compound  space group  functional  calculated VBM–CBM gap [eV]  experiment
Li4BiS2Br3  P3m1  HSE  2.22  -
RbGeCl3 (rubidium germanium trichloride)  P21/m  r²SCAN+rVV10  4.00  optical gap = 3.9 eV (powder, UV-visible absorption edge)